B4SbAs2P [P-42m] | PET-OMat-S (machine-learned potential) | E_f: 0.07 eV atom⁻¹
ReSTe [R3m] | r2SCAN+D3(BJ) | E_f: -0.08 eV atom⁻¹
monoclinic GeHf2N4 [Pm, #6] | DFT (PBE) (remark: doubtful: it includes the strain energy of another functional's geometry) | E_f: -0.88 eV atom⁻¹
tetragonal Pb2SnHfO6 [P4/mmm, #123] | DFT (PBE) | E_f: -1.94 eV atom⁻¹
tetragonal ordered Zr0.5Ti0.5Se2 [P-4m2, #115] | DFT-LDA | E_f: -0.95 eV atom⁻¹
Ba2TiRuO6 [Fm-3m] | DFT (PBEsol) (remark: doubtful: it includes the strain energy of another functional's geometry) | E_f: -2.53 eV atom⁻¹
cubic HgSO4 [F-43m, #216] | PBE+D3(BJ) | E_f: -0.86 eV atom⁻¹ [lab value: HgSO4 (Pmn21): formation enthalpy -1.222 eV/atom (powder, standard thermochemical table)]
tetragonal Sr2PbTiO6 [I4/m, #87] | DFT (PBEsol) | E_f: -2.52 eV atom⁻¹
L12 TiAl3 | PET-MAD-S 1.6 (machine-learned potential) | E_f: -0.41 eV atom⁻¹ [lab value: TiAl3 (I4/mmm): formation enthalpy -34 kcal/mol]
VHfCN [P4/mmm] | revPBE (remark: doubtful: it includes the strain energy of another functional's geometry) | E_f: -0.77 eV atom⁻¹
hexagonal MnCoGe [P63/mmc, #194] | DFT-LDA | E_f: -0.18 eV atom⁻¹
MoNbSe2Te2 [P3m1] | rev-vdW-DF2 | E_f: -0.54 eV atom⁻¹